Computed values

We ran DFT-HSE06 on LaNiO4 (space group P-1, no. 2) (under uniaxial strain of +2% in the [001] direction) and found that its mean atomic volume is 13.0 Å³ per atom.

When RuCo2NiSi8 (space group P4/mmm) (+2% biaxial strain in the (001) plane) is calculated with DFT-PBEsol, the electron-phonon resistivity at 300 K is 40.8 uOhm cm.

We ran PBEsol+D3(BJ)+SOC on RbCsTe (space group P4/nmm, no. 129) and found that its conduction-band effective mass is 0.27 m₀.

Measurements on VF3 (R-3c) find a volume of 12.95 Å³/atom (diffraction). We ran DFT-PBEsol on VF3 (space group Pm-3m) and found that its mean atomic volume is 14.1 Å³ per atom.